Calculated properties

crystal; space group; theory; calculated Eg [eV]; experiment
H₄K₄PdTe; I4/mmm; HSE06; 2.33; -
LaLiS₂; R-3m; HSE06; 2.93; -
spinel CdLu₂Se₄; -; HSE06; 1.51; -
B₂Cs₂O₇Sb₂; P-3m1; HSE06; 4.14; -
KAuSe; Cmcm; HSE06; 2.80; -
Au₃ClRb₄; Im-3m; r2SCAN+rVV10; 1.39; -
CaMg3CdB; P-3m1; r2SCAN; 0.00; -
CuH₂Rh₃; R-3m; r2SCAN; 0.00; -
RbZr3C2O2; P63/mmc; PBEsol; 0.00; -
In₂SnTe₄Zn; P3m1; HSE06; 0.51; -
Ba₂S₆Th; P4₂/nmc; r2SCAN+rVV10; 1.51; band gap = 2.46 eV (optical measurement)
Na₂NbO₆Sb; P2₁/c; G0W0 with spin-orbit coupling; 4.82; -
Hg₂O; Cmcm; HSE06; 1.15; -
CdCsCuI₆; P2; r2SCAN+rVV10; 1.00; -
CrSeCl; Pmma; HSE06; 0.71; -
CaO₆W₂; R32; r2SCAN; 0.00; -